Simulation summary

At the DFT (LDA) level, AlGeLa2Pt4Si2 [P4mm] (1 + 1 superlattice) shows a density of states within about 0.4 eV of the Fermi level of 0.528 states/eV per atom.
According to DFT-PBE, As2BiBr4PPd4 [P1] (1 + 1 superlattice) has a density of states within about 0.4 eV of the Fermi level of 0.369 states/eV per atom.
According to DFT-PBE, CuPt-ordered GaAs0.5Sb0.5 has a density of states within about 0.4 eV of the Fermi level of 0.055 states/eV per atom.
At the DFT (LDA) level, CoGeRuZn [F-43m] shows a density of states within about 0.4 eV of the Fermi level of 0.484 states/eV per atom.
According to DFT-PBE, Nb [Im-3m] has a density of states within about 0.4 eV of the Fermi level of 1.350 states/eV per atom, a Drude plasma energy (mean over directions) of 9.431 eV and a resistivity times mean free path, ρλ (mean over directions) of 3.833 10⁻¹⁶ Ω m². As measured, it has a plasma energy of 7.91 eV (from infrared Drude fit, optical) and a product of resistivity and mean free path of 3.7 10⁻¹⁶ Ω m² (the empirical constant of Goodman and Kuhn).
According to DFT-PBEsol, ordered YHf0.5Ti0.5C4 [Pmmm] (1 + 1 superlattice) has a density of states within about 0.4 eV of the Fermi level of 0.228 states/eV per atom.
According to rev-vdW-DF2, ordered Ta0.5Nb0.5WS2Se2 [Pm] (1 + 1 superlattice) has a density of states within about 0.4 eV of the Fermi level of 0.432 states/eV per atom.
At the DFT-PBEsol level, AlBiGaSb [P3m1] (2 + 2 superlattice) shows a density of states within about 0.4 eV of the Fermi level of 0.063 states/eV per atom.
At the DFT-PBE level, GeHgN2 [P3m1] (remark: doubtful) shows a density of states within about 0.4 eV of the Fermi level of 0.151 states/eV per atom.
According to r2SCAN+D3(BJ), Ga2NP [P3m1] has a density of states within about 0.4 eV of the Fermi level of 0.057 states/eV per atom.
According to DFT-PBEsol, hcp Ni [P63/mmc] has a density of states within about 0.4 eV of the Fermi level of 1.631 states/eV per atom, a spin polarisation near the Fermi level of -72.23 % and a largest spin moment on one atom of 0.666 μB. In the lab, Ni (fcc, Fm-3m) shows an ordered moment of 0.6 μB (for Ni, 0 K, neutron diffraction).
According to DFT-PBE, CoNiSi4 [P4/mmm] (1 + 1 superlattice) has a density of states within about 0.4 eV of the Fermi level of 0.199 states/eV per atom.
According to DFT-PBEsol, KLaRu2O6 [P4/mmm] has a density of states within about 0.4 eV of the Fermi level of 0.639 states/eV per atom and a spin polarisation near the Fermi level of 2.95 %.
According to DFT-r2SCAN, Ge4LaY [P6/mmm] (1 + 1 superlattice) has a density of states within about 0.4 eV of the Fermi level of 0.473 states/eV per atom.
According to DFT (LDA), Zr3Nb3Hg2 [R32] (1 + 1 superlattice) (remark: doubtful) has a density of states within about 0.4 eV of the Fermi level of 0.999 states/eV per atom.
At the DFT-PBE level, NiAs-type iron telluride shows a density of states within about 0.4 eV of the Fermi level of 0.871 states/eV per atom, a spin polarisation near the Fermi level of -16.99 % and a largest spin moment on one atom of 1.498 μB. When FeTe (P4/nmm) is measured, the ordered moment is 2.3 μB (for Fe, approximate).